SevenNet-0 (machine-learned potential) gives an Ir-for-Rh substitution in B2 RhFe (1 in 16) a substitution energy of 0.12 eV.
DFT-PBEsol predicts that the (1 0 0) facet of Al₄CuRh (I422) (12.1 Å film) (remark: doubtful) has a density of states within about 0.2 eV of the Fermi level of 0.451 states/eV per atom.
DFT-r2SCAN gives a sheet of 3R-MoS₂ (3 layers) (remark: doubtful) an ionization potential of 5.33 eV. In experiments on MoS2 (2H monolayer, P63/mmc), the ionisation energy is 6.02 eV (monolayer, UPS).
DFT-PBEsol gives a B-for-C substitution (site 1 of 2) in Si₃CGe₂ (Cm) (1 in 6) a density of states within about 0.4 eV of the Fermi level of 0.130 states/eV per atom.
MACE-MPA-0 (machine-learned potential) predicts that a neutral Ga antisite on the Al site in AlGaAsSb (R3m) (28-atom cell, from the pure elements) has a defect formation energy of 0.21 eV.
DFT-r2SCAN gives the (1 1 0) facet of MgO (10.4 Å film) an ionization potential of 4.83 eV. In experiments on MgO (Fm-3m), the ionisation energy is 6.7 eV (MIES).
DFT-PBE predicts that a neutral N antisite on the Al site in AlN (36-atom cell) has a calculated widest gap near the Fermi level of 1.597 eV and a calculated gap between filled and empty levels of 1.135 eV. As measured, undoped AlN (wurtzite, P63mc) has a band gap of 6.02 eV (298 K).
WC predicts that the (1 0 0) facet of Os₂LaSi₂ (I4/mmm) (6.3 Å film) has a density of states within about 0.2 eV of the Fermi level of 0.863 states/eV per atom.
DFT-PBE gives the (101̄0) facet of AlNi (R3̄m) (8.7 Å film) a mean distance to the nearest neighbour of 2.403 Å, a distance between the film's outermost nuclei of 7.261 Å and a shortest distance between two atoms of 2.351 Å.
MACE-MPA-0 (machine-learned potential) predicts that V₂TiZr₅C₄N₄ (P2/m) has a bulk modulus of 264 GPa.
DFT-PBE predicts that a neutral Hg-on-Mg antisite (8-fold site) in Mg5Hg3 (P63/mcm) (32-atom cell, Mg-rich) has a defect formation energy of 1.03 eV.
MACE-MPA-0 (machine-learned potential) gives Ga substituting for Au in NaAu2 (Fd-3m) (1 in 16) a substitution energy of -0.04 eV.
DFT-PBE predicts that a Sn-for-Ta substitution (site 2 of 2) in Ta₂LiNaO₆ (R3) (1 in 8) (remark: doubtful: it includes the strain energy of another functional's geometry) has a substitution energy of 7.44 eV.
DFT-PBEsol gives the (111) surface of Ca2OsH6 (Fm-3m) (8.3 Å film) an electron affinity of 1.15 eV.
DFT-PBE predicts that ZnCu₅ (P3̄m1) (remark: doubtful: it includes the strain energy of another functional's geometry) has an energy of formation of 0.00 eV per atom.
DFT-PBEsol gives a neutral vacant Ca site in BiCa₆SiN₂ (Fm3̄m) (40-atom cell, from the pure elements) a defect formation energy of 4.00 eV.